First-principles data

According to MACE-MPA-0 (machine-learned potential), Sn$_{3}$PdNi$_{12}$ (P4/mmm) has a ΔE$_{f}$ of -0.12 eV atom⁻¹.
According to DFT-r2SCAN, B27-TiB (+2.4% biaxial strain in the (010) plane) has a mean atomic volume of 11.0 A^3/atom. Experimentally, unstrained TiB (Pnma) has a volume of 10.67 Å³/atom (diffraction).
According to GW (G₀W₀@r2SCAN), Sb2Te3 (P-3m1) (+3% uniaxial strain along [1-100], other dimensions held) has a computed E$_{g}$^dir of 0.590 eV.
According to DFT-HSE06, ordered Zr$_{1.5}$Ti$_{0.5}$CPb (P3m1) has a frequency of the lowest Γ-point optical mode (negative values denote imaginary frequencies) of 46.16 1/cm.